Simulation summary

| Crystal | Symmetry | System | Method | Remark | Result | lab value |
|---|---|---|---|---|---|---|
| GeSi2N4 | P21/m, monoclinic | (001)-plane biaxial strain: +0.8% | HSE06@PBE | - | calculated smallest direct gap 4.960 eV | - |
| LuY | Pm-3m, cubic | - | GGA-PBE | - | volume 31.2 Å³ per atom | - |
| CaMnAsBr | Pmm2, orthorhombic | - | PET-OMat-S (machine-learned potential) | not the ground state | bulk modulus 34 GPa | - |
| ZrGeSi | F222, orthorhombic | in the TiGeSi lattice | r²SCAN | - | density of states within about 0.2 eV of the Fermi level 0.280 states/eV per atom | - |
| RuNiSi4 | R-3m, rhombohedral | - | MACE-MPA-0 (machine-learned potential) | - | lowest optical phonon at the zone centre (negative if imaginary) 59.26 cm⁻¹ | - |
| ordered Ge0.25Si0.75O2 | C2, monoclinic | (001)-plane biaxial strain: -2.25% | GGA-PBE | - | lattice constant a 7.044 Å; lattice constant b 7.041 Å; lattice constant c 7.105 Å; density 2.685 g/cm³; mean distance to the nearest neighbour 1.639 Å; shortest distance from Ge to its first shell of neighbours 1.754 Å | - |
| Ba2TiRuO6 | P4/mmm, tetragonal | (100)-plane biaxial strain: +1% | GGA-PBE | doubtful | net moment 0.07 μB per atom | - |
| ordered Sn0.25Si0.75O2 | Cmmm, orthorhombic | - | GGA-PBEsol | - | volume 8.9 Å³ per atom | - |
| ordered HgS0.5Te0.5 | P3m1, trigonal | (0001)-plane biaxial strain: +0.5% | PET-OMat-S (machine-learned potential) | - | volume 32.1 Å³ per atom | - |
| Sr4Nb2O9 | P-3m1, trigonal | in the Ba4Nb2O9 lattice | SCAN | - | mean electron mass 0.81 electron masses | - |
| Sr2TiNbO6 | P4/mmm | +1.6% biaxial strain in the (110) plane | GGA-PBE | - | calculated band gap 0.00 eV | - |
| PbSO4 | Pmn21, orthorhombic | - | GGA-PBEsol | - | lowest optical phonon at the zone centre (negative if imaginary) 30.37 cm⁻¹ | - |
| Cd2HgS3 | I-4m2, tetragonal | - | Stillinger-Weber (force field) | - | lowest optical phonon at the zone centre (negative if imaginary) 81.52 cm⁻¹ | - |
| calcite CaCO3 | - | - | GGA-PBEsol | - | volume 12.2 Å³ per atom | volume = 12.27 Å³/atom (diffraction) |
| Sr2ZrSnO6 | Fm-3m, cubic | - | GGA-PBE | - | density 5.627 g/cm³; mean distance to the nearest neighbour 2.237 Å; lattice constant a 8.281 Å; mean distance from the Zr site to its 6 nearest neighbours 2.078 Å | - |
| Lu2Co12Ge7 | P-6 | - | GGA-PBE | - | energy of formation -0.33 eV per atom | - |
| 4H-SiC | - | initial space group P63mc, form 2 | HSE | - | calculated smallest direct gap 4.423 eV | SiC (cubic, F-43m): smallest direct gap = 6.0 eV (300 K) |
| Ba2ZrTiO6 | P4mm | +2% biaxial strain in the (001) plane | GGA-PBE | - | lattice constant a 5.926 Å; lattice constant c 4.184 Å; density 5.760 g/cm³; mean distance to the nearest neighbour 2.175 Å; shortest distance from O to its first shell of neighbours 1.801 Å; longest distance from O to its first shell of neighbours 2.157 Å | - |
| ordered Ge0.1875Si0.8125 | Pm, monoclinic | - | PBE0@PBE | - | calculated band gap 1.76 eV | - |
| LiNiP | Pnma | - | PET-OMat-S (machine-learned potential) | - | shear modulus (Hill average) 54.53 GPa; Young's modulus (Hill average) 139.3 GPa; Poisson's ratio (Hill average) 0.277; longitudinal speed of sound in a polycrystal 6.411 km/s; transverse speed of sound in a polycrystal 3.561 km/s; elastic Debye temperature 509.6 K | - |
| ordered Cd0.5Hg0.5S0.75Se0.25 | P3m1, trigonal | - | TASK | - | hole mass (harmonic mean over directions) 0.305 m_e | - |
| hexagonal NiTe | - | [0001] axis strained uniaxially by -3% | PET-OMat-S (machine-learned potential) | - | lowest optical phonon at the zone centre (negative if imaginary) 91.21 cm⁻¹ | - |
| MgTe | F-43m, cubic | - | BLYP | without LO-TO splitting | top optical phonon 232 cm⁻¹ | MgTe (phase not stated): zone-centre TO phonon = 235 cm⁻¹ (300 K, Raman spectroscopy) |
| YSc2GaN4 | I-4m2, tetragonal | - | GGA-PBE | - | hole mass (harmonic mean over directions) 0.303 m_e | - |
| WCrP4 | Cm, monoclinic | - | MACE-MPA-0 (machine-learned potential) | - | lowest optical phonon at the zone centre (negative if imaginary) 125.0 cm⁻¹ | - |
| 4H-Ge | P63/mmc, hexagonal | - | r²SCAN | - | volume 22.9 Å³ per atom | Ge (Fd-3m): volume = 22.64 Å³/atom (298 K, diffraction) |
| Al5GaAs6 | P31m | - | r²SCAN | - | bulk modulus 75 GPa | - |
| ordered W0.75Mo0.25Te2 | Pm, monoclinic | - | PBE+D3(BJ) | - | volume 24.6 Å³ per atom | - |
| AuHgPb8 | C222, orthorhombic | - | GGA-PBE | - | lattice constant a 7.246 Å; lattice constant b 12.33 Å; lattice constant c 6.965 Å; density 10.97 g/cm³; mean distance to the nearest neighbour 3.018 Å; shortest distance from Hg to its first shell of neighbours 3.109 Å | - |
| GeZn2PSb | P4mm, tetragonal | under an applied pressure of 3 GPa | MACE-MPA-0 (machine-learned potential) | - | volume 21.2 Å³ per atom | - |
| ordered Hf0.25Zr0.5Ti0.25O2 | C222, orthorhombic | (001)-plane biaxial strain: -2% | GGA-PBEsol | doubtful | hole mass (harmonic mean over directions) 2.519 m_e | - |
| ordered Hf0.5Zr0.5Se2 | - | nanosheet, biaxial in-plane strain ε = +2.4% | HSE06@PBE | - | calculated band gap 1.58 eV | - |